DFT results

luzonite-type Ga$_{0.75}$Al$_{0.25}$As was studied in GLLB-SC, where its calculated band gap equals 1.47 eV. Experiment gives Ga0.75Al0.25As (alloy, F-43m) a band gap of 1.81 eV (film, 300 K, direct, reflectivity).
Within DFT (PBEsol), ordered PbGe$_{0.25}$Sn$_{0.75}$ [Cmm2, orthorhombic] ([001] axis strained uniaxially by +1.2%) is found to have a density of states within about 0.2 eV of the Fermi level of 0.203 states/eV per atom, an energy relative to the unstrained cell of 0.530 meV/atom and a uniaxial stress, positive in tension of 0.330 GPa.
Within BLYP, CaMg [Pm$\bar{3}$m, cubic] (remark: without LO-TO splitting) is found to have a highest zone-center phonon of 188 cm-1.
Within optB88-vdW, Mo$_2$Nb$_2$RhTa [I4mm, tetragonal] (under 12 GPa) is found to have a calculated band gap of 0.00 eV.
Within r2SCAN meta-GGA, wurtzite magnesium telluride [P6$_3$mc, hexagonal] (under 1 GPa) is found to have a lowest optical phonon at the zone centre (negative if imaginary) of 39.68 cm⁻¹, a mean lattice thermal conductivity at 300 K of 13.12 W/(m K), a lattice thermal conductivity across the c axis at 300 K of 12.28 W/(m K), a lattice thermal conductivity along the c axis at 300 K of 14.78 W/(m K) and a mean lattice thermal conductivity at 300 K with a single isotope of each element of 13.70 W/(m K).
La4Sc2O9 [P-3m1] was studied in HSE06 hybrid DFT, where its formation energy equals -3.44 eV/atom.
Al$_5$Pt [C2/m, monoclinic] was studied in DFT (PBEsol), where its bulk modulus equals 115 GPa.
Within HSE06 hybrid DFT, CsKMgSe$_2$ [I$\bar{4}$m2, tetragonal] is found to have an onset of strong absorption (10 per μm) of 3.501 eV, a reflectance at 589 nm of 13.18 %, a refractive index at 589 nm of 2.140, an extinction coefficient at 589 nm of 0.000, a refractive index at 193 nm of 1.474 and an extinction coefficient at 193 nm of 1.519.
AuBr$_2$Cl$_4$Fr$_2$Sc [I4/mmm, tetragonal] was studied in PET-MAD-S 1.6 (machine-learned potential) (remark: without LO-TO splitting), where its highest zone-center phonon equals 311 cm-1.
Sr4SbBiO [I4mm] was studied in r2SCAN meta-GGA (remark: doubtful: two programs disagree under PBEsol), where its static dielectric constant equals 17.7.
Within MS1, MnO$_3$Sr$_2$ [Immm, orthorhombic] (remark: doubtful: it includes the strain energy of another functional's geometry) is found to have a formation energy of -2.53 eV/atom.
Ag$_2$BiCl$_6$In [R3, rhombohedral] was studied in DFT (PBEsol) (remark: without LO-TO splitting), where its highest zone-center phonon equals 248 cm-1.
CuSnSbTe [R3m] was studied in MS-PBEl, where its volume equals 29.9 Å³/atom.
Sc4Au4Cu3Ag [I4mm] was studied in r2SCAN+SOC, where its density of states within about 0.4 eV of the Fermi level equals 0.330 states/eV per atom and its energy of mixing from ScAuAg and ScAuCu in the P4/mmm structure equals 9.350 meV/atom.
Within HISS, FeGa$_5$Sc [P4/mmm, tetragonal] is found to have a lowest optical phonon at the zone centre (negative if imaginary) of 91.62 cm⁻¹.
GeSi3 [P2/m] (-0.5% biaxial strain in the (010) plane) was studied in r2SCAN+rVV10, where its volume equals 20.4 Å³/atom.
Mg$_5$Pd$_3$Zn$_3$Zr [Imm2, orthorhombic] was studied in DFT (PBEsol), where its density of states within about 0.4 eV of the Fermi level equals 0.433 states/eV per atom.
Ba$_2$O$_{18}$PbV$_6$ [C222, orthorhombic] was studied in N12, where its formation energy equals -2.37 eV/atom.
Within HSE06 hybrid DFT, ordered Sc$_{0.25}$Al$_{0.75}$N [R3m, rhombohedral] (biaxially strained by -0.75% in the (0001) plane) is found to have a calculated band gap of 4.18 eV.
F$_3$In$_3$SSe$_2$ [R32, rhombohedral] was studied in PET-MAD-S 1.6+D3(BJ) (machine-learned potential), where its volume equals 18.1 Å³/atom.
Within PET-OMAD-S (machine-learned potential), MgO$_6$Pt$_3$ [Cmmm, orthorhombic] (remark: without LO-TO splitting) is found to have a highest zone-center phonon of 726 cm-1.
Within DFT (PBEsol), MgCdGe2P4 [I-4] is found to have an elastic constant C13 of 57.49 GPa, an elastic constant C33 of 89.82 GPa, an elastic constant C44 of 45.95 GPa, a Poisson's ratio (Hill average) of 0.296, a longitudinal speed of sound in a polycrystal of 5.499 km/s and a transverse speed of sound in a polycrystal of 2.958 km/s.
MnTa$_2$Ti$_3$ [R$\bar{3}$m, rhombohedral] was studied in MACE-MPA-0 (machine-learned potential), where its volume equals 16.1 Å³/atom.
hexagonal magnesium boronitride (under 4 GPa) was studied in DFT (PBEsol), where its volume equals 12.0 Å³/atom. In experiments on Mg3BN3 (P63/mmc) at ambient pressure, the volume is 12.46 Å³/atom (diffraction).
La2NiC2 [I4/mmm] was studied in TM, where its formation energy equals -0.04 eV/atom.
Within DFT-LDA, BeMgSe$_2$ [I$\bar{4}$2d, tetragonal] is found to have a hole mass (harmonic mean over directions) of 0.466 m_e, a shear modulus (Hill average) of 28.39 GPa, a Young's modulus (Hill average) of 74.37 GPa, an elastic constant C11 of 98.85 GPa, an elastic constant C12 of 51.26 GPa and an elastic constant C13 of 53.83 GPa.
Rh$_2$Sb [Fm$\bar{3}$m, cubic] was studied in AM05, where its volume equals 18.1 Å³/atom. In the lab, Rh2Sb (Pnma) shows a volume of 15.89 Å³/atom (diffraction).
C54 titanium digermanide [Fddd, orthorhombic] was studied in DFT-LDA, where its density of states within about 0.2 eV of the Fermi level equals 0.372 states/eV per atom.
Within SOGGA, MnNi2Al3 [P4/mmm] is found to have a density of states within about 0.2 eV of the Fermi level of 0.462 states/eV per atom, a spin polarisation near the Fermi level of -17.10 % and a largest spin moment on one atom of 2.079 μB.
Within r2SCANh, Sr2AuO2F [R-3m] is found to have a calculated smallest direct gap of 3.723 eV.
AgAs$_2$Ga$_3$Te$_2$ [P$\bar{4}$m2, tetragonal] was studied in DFT (PBEsol), where its elastic constant C44 equals 27.71 GPa, its Poisson's ratio (Hill average) equals 0.321, its longitudinal speed of sound in a polycrystal equals 3.929 km/s, its transverse speed of sound in a polycrystal equals 2.017 km/s and its elastic Debye temperature equals 226.5 K.
Within DFT (PBEsol), HgZn4Se2Te3 [R3m] (-1.2% uniaxial strain along [11-20]) (remark: without LO-TO splitting) is found to have a highest zone-center phonon of 216 cm-1.